Computed values

We ran HSE06 hybrid DFT on Cs2TiI6 (Fm-3m) and found that its theoretical band gap is 1.8 eV. Measurements on it find a band gap of 1.02 eV.

We ran rev-vdW-DF2 on TiSeS (P21/m) and found that its theoretical band gap is 0.0 eV.

We ran HSE06 hybrid DFT on Cs4GeO4 (#2) and found that its theoretical band gap is 4.1 eV.

When CuScSe2 (#156) is calculated with QSGW, the theoretical band gap is 1.9 eV.

When HgThV2O8 (#119) is calculated with r2SCAN+rVV10, the theoretical band gap is 3.1 eV.

When WO3 (I-42d) is calculated with HSE06 hybrid DFT, the theoretical band gap is 4.1 eV. Experiment gives WO3 (P21/c) a band gap of 2.8 eV (approximate).

When α-platinum dioxide (#186) is calculated with HSE06 hybrid DFT, the theoretical band gap is 3.1 eV. Measurements on PtO2 (P-3m1) find a band gap of 1.3 eV (film, optical).

When GaVO4 (gallium vanadate) (#63) is calculated with r2SCAN+rVV10, the theoretical band gap is 3.6 eV.

We ran HSE06 hybrid DFT on CsLiS (P4/nmm) and found that its theoretical band gap is 3.5 eV.

We ran PBE0 on Cd2P2O7 (cadmium pyrophosphate) (#12) and found that its theoretical band gap is 5.7 eV.

We ran HSE06 hybrid DFT on Ba3Sc4O9 (#148) and found that its theoretical band gap is 5.1 eV.

When Na3Al2(PO4)3 (#15) (start: r²SCAN) is calculated with GW (G₀W₀@r2SCAN), the theoretical band gap is 8.9 eV.

When EuSiF6 (R-3m) is calculated with r2SCAN meta-GGA, the theoretical band gap is 2.2 eV.

When BaHF (barium hydride fluoride) (#216) is calculated with vdW-DF-cx, the theoretical band gap is 3.8 eV.

When Rb4HfO4 (#114) is calculated with HSE06 hybrid DFT, the theoretical band gap is 4.5 eV.

When quartz-type gallium phosphate is calculated with r2SCAN meta-GGA, the theoretical band gap is 5.4 eV. In experiments on it, the band gap is 7.1 eV.

When HfSnO3 (#148) is calculated with DD-r2SCANH with spin-orbit coupling, the theoretical band gap is 3.8 eV.

When SnGeS3 (#14) is calculated with HSE06 hybrid DFT, the theoretical band gap is 2.2 eV. As measured, it has a band gap of 2.23 eV.

When Na5O(OH)3 (#8) is calculated with HSE06 hybrid DFT, the theoretical band gap is 3.0 eV.

When SrSn3S4 (#8) is calculated with HSE06 hybrid DFT, the theoretical band gap is 1.7 eV.

When ZrPtSn (F-43m) is calculated with HSE06 hybrid DFT, the theoretical band gap is 1.3 eV.

When Rb4ThO4 (#114) is calculated with r2SCAN meta-GGA, the theoretical band gap is 2.5 eV.

We ran HSE06 hybrid DFT on Ra2Sc2O5 (#46) and found that its theoretical band gap is 3.6 eV.

When scheelite-type potassium pertechnetate (#88) is calculated with HSE06 hybrid DFT, the theoretical band gap is 4.8 eV.